Simulation summary

## CsLuMnS3 [Cmcm, #63]
r²SCAN results
largest atomic moment: 3.99 μB
magnetisation: 0.00 T
lead of parallel spins over the best other order: -92 meV per magnetic atom

## Bi10Gd3Mn7 [R-3m, #166]
r2SCAN+rVV10 results
volume: 26.3 Å³/atom

## Cl5CsSr2 [I4/mcm, #140]
r2SCAN+rVV10 results
density: 3.41 g/cm³
cohesive energy: 4.18 eV/atom

## Cl4Cs2F2Re [C2/m, #12]
r2SCAN+rVV10 results
magnetic moment: 0.00 μB/atom

## FeSi2 [Cmcm, #63]
r²SCAN results
bulk modulus: 194 GPa
expt.: FeSi2 (Cmce): bulk modulus 243.5 GPa

## K2O4OsRb2 [C2/m, #12]
r²SCAN results
formation energy: -1.44 eV/atom

## BaF2 [P4/nmm, #129]
PBE0 results
calculated band gap: 9.25 eV
expt.: BaF2 (Fm-3m): band gap 10.5 eV

## Rb4LiAlO4 [I222]
r²SCAN results
density: 4.04 g/cm³
energy above competing phases: 12 meV/atom
cohesive energy: 3.88 eV/atom

## Tc2Ti3 [I4/mmm, #139]
GGA-PBEsol results
formation energy: -0.41 eV/atom

## GeVO4 [I41md]
r²SCAN results
formation energy: -2.22 eV/atom

## Ba2Ac3As4 [R-3m]
r²SCAN results
bulk modulus: 27 GPa
shear modulus: 10 GPa
Young's modulus: 28 GPa

## Ba10Br4IN5 [R-3m, #166]
r2SCAN+rVV10 results
formation energy: -1.46 eV/atom

## CeF6Mg [P2_1/c, #14]
r2SCAN+U results
magnetic moment: 0.00 μB/atom

## Br3HI2W2 [Ama2, #40]
r2SCAN+U+rVV10 results
largest atomic moment: 1.03 μB
magnetisation: 0.00 T
lead of parallel spins over the best other order: -418 meV per magnetic atom

## AuInY2 [Fm-3m, #225]
r²SCAN results
magnetic moment: 0.00 μB/atom

## B4FeV2 [Immm, #71]
GGA-PBE results
largest atomic moment: 1.36 μB
magnetisation: 0.00 T
size of the spin polarisation at Fermi level: 0.0 %
lead of parallel spins over the best other order: -42 meV per magnetic atom

## As2BaO8Sn [P321, #150]
r²SCAN results
density: 4.84 g/cm³
cohesive energy: 4.67 eV/atom

## F6FeNiRb [F-43m, #216]
r²SCAN results
volume: 13.9 Å³/atom

## InLi3Si2Zn [P6_3mc, #186]
r2SCAN+rVV10 results
density: 3.46 g/cm³
energy above competing phases: 60 meV/atom
cohesive energy: 2.91 eV/atom

## inverse spinel Fe2MgO4 [Imma, #74]
r2SCAN+rVV10 results
volume: 10.3 Å³/atom
expt.: Fe2MgO4 (P4122): volume 9.98 Å³/atom (diffraction)

## SrAu2Zn2 [I4/mmm]
r²SCAN results
volume: 21.3 Å³/atom

## ZnGaAlTe4 [I-4]
HSE06 results
calculated least direct gap: 2.49 eV

## GeLiO5Ta [Cc, #9]
HSE06 results
calculated least direct gap: 5.05 eV

## C2F2O6Pb3 [C2, #5]
r2SCAN, of the electrons alone, at long wavelengths results
refractive index: 1.919
birefringence: 0.179